Simulation summary

Formula & Space group & System & Theory & Calculated minimum direct band gap [eV] & experiment \\
\hline
Ba2SrCdS4 & No. 65 & - & GW (G₀W₀@r²SCAN) & 2.642 & - \\
Ga2Al3P2Sb3 & No. 160 & at 6 GPa & r²SCAN+SOC & 0.735 & - \\
3R-silver indium oxide & - & -2% uniaxial strain along [11-20] & r2SCAN meta-GGA & 1.476 & unstrained AgInO2 (3-layer polytype, R-3m): smallest direct gap = 3.0 eV (powder, diffuse reflectance) \\
CdSiBr6 & No. 148 & - & BEEF-vdW & 1.156 & - \\